{"compound": "Ti3Ca2BaO9", "space_group": "Cmmm, #65", "method": "revPBE", "volume [Å³/atom]": 12}
{"compound": "LaZr3Si4", "space_group": "Pm", "method": "r2SCAN meta-GGA", "lattice constant a [Å]": 5.512, "lattice constant b [Å]": 3.817, "lattice constant c [Å]": 7.460, "density [g/cm³]": 5.556, "mean distance to the nearest neighbour [Å]": 2.636, "β of the conventional cell [°]": 91.75}
{"compound": "ZrAg", "space_group": "Pm-3m", "method": "PET-OMat-S (machine-learned potential)", "volume [Å³/atom]": 20, "lab value": "ZrAg (P4/nmm): volume = 19.85 Å³/atom (diffraction)"}
{"compound": "BaGe", "space_group": "Cmcm, #63", "system": "-2% uniaxial strain along [001]", "method": "DFT (PBEsol)", "lattice constant a [Å]": 5.023, "lattice constant b [Å]": 12.07, "lattice constant c [Å]": 4.163, "density [g/cm³]": 5.524, "mean distance to the nearest neighbour [Å]": 2.990, "shortest distance from Ge to its first shell of neighbours [Å]": 2.593, "lab value": "BaGe (Cmcm): a = 5.062, b = 11.954, c = 4.301 Å (X-ray diffraction, on the paper's own axes)"}
{"compound": "VHfO4", "space_group": "P-4m2, #115", "system": "at 3 GPa", "method": "DFT (PBE)", "largest spin moment on one atom [μB]": 1.045}
{"compound": "GaAlP2", "space_group": "P-4m2", "system": "-0.75% uniaxial strain along [001]", "method": "PET-MAD-S 1.6 (machine-learned potential)", "volume [Å³/atom]": 20}
{"compound": "PdMg6Sb", "space_group": "Amm2, #38", "method": "PET-OMat-S (machine-learned potential)", "volume [Å³/atom]": 21}
{"compound": "TiSiO4", "space_group": "I-4, #82", "method": "r2SCAN meta-GGA", "remark": "doubtful: it includes the strain energy of another functional's geometry", "formation energy [eV/atom]": -3.1}